Within HSE, dolomite-type BaTi(BO3)2 [R-3, rhombohedral] is found to have a computed energy band gap of 4.23 eV.

Within r²SCAN, Ag2MnGeTe4 [I-42m, tetragonal] is found to have a computed energy band gap of 0.29 eV.

Within r²SCAN, Ca4ZrN4 [P-1] is found to have a computed energy band gap of 1.65 eV.

sulvanite-type Cu3TaS4 [P-43m] was studied in HSE, where its computed energy band gap equals 2.93 eV. Experimentally, it has a band gap of 2.83 eV (powder, optical spectroscopy).

Within HSE, GeSiS4 [I222] is found to have a computed energy band gap of 3.76 eV.

Sc3VO6 [Ia-3, cubic] was studied in r²SCAN+rVV10, where its computed energy band gap equals 0.97 eV.

Within r²SCAN+rVV10, K3Ag3As2 [R-3m, rhombohedral] is found to have a computed energy band gap of 1.29 eV.

Within HSE, Gd2SiO5 [Pnma, orthorhombic] is found to have a computed energy band gap of 5.75 eV. Measurements on Gd2SiO5 (P21/c) find a band gap of 5.95 eV.

Within r²SCAN, thiospinel CuIr2S4 is found to have a computed energy band gap of 0.00 eV. Measurements on CuIr2S4 (triclinic charge-ordered low-temperature phase, P-1) find a band gap of 0.15 eV (single crystal, infrared reflectance).

Within GGA-PBEsol, rocksalt ScSb [Fm-3m, cubic] is found to have a computed energy band gap of 0.00 eV.

Within DD-RSH-CAM with spin-orbit coupling, MgZn4S5 [I-4, tetragonal] is found to have a computed energy band gap of 4.33 eV.

Ce2Y2O7 [Fd-3m] was studied in HSE, where its computed energy band gap equals 3.21 eV.

Mn6Co5Ge [Imm2] was studied in r²SCAN, where its computed energy band gap equals 0.00 eV.

La4Ti3O8S4 [C2] was studied in HSE, where its computed energy band gap equals 2.30 eV.

Ga2AlTe3 [C2/m, monoclinic] was studied in HSE, where its computed energy band gap equals 2.02 eV.

Within DD-r²SCANH with spin-orbit coupling, Mo2SeS3 [P3m1, trigonal] is found to have a computed energy band gap of 1.14 eV. Experiment gives Mo2SeS3 (alloy, P63/mmc) an optical gap of 1.79 eV (1 layer, photoluminescence).

LaCdPO [P4/nmm] was studied in HSE, where its computed energy band gap equals 2.19 eV.

Ag8PdIn7Te8Se8 [C2, monoclinic] was studied in HSE, where its computed energy band gap equals 0.28 eV.

Within DD-RSH-CAM with spin-orbit coupling, Cd2SeS [Pna21, orthorhombic] is found to have a computed energy band gap of 2.32 eV.

CdWN2 [P63mc] was studied in HSE, where its computed energy band gap equals 0.00 eV.

Within HSE, Ba3InAs3 [Pnma, orthorhombic] is found to have a computed energy band gap of 1.05 eV.

Within r²SCAN+rVV10, KHf4S8 [R-3m, rhombohedral] is found to have a computed energy band gap of 0.00 eV.

Within GW (G0W0@r²SCAN), ZnGaPS [R3m] (start: r²SCAN) is found to have a computed energy band gap of 3.00 eV.

monoclinic double perovskite Sr2MnTeO6 was studied in HSE, where its computed energy band gap equals 2.32 eV.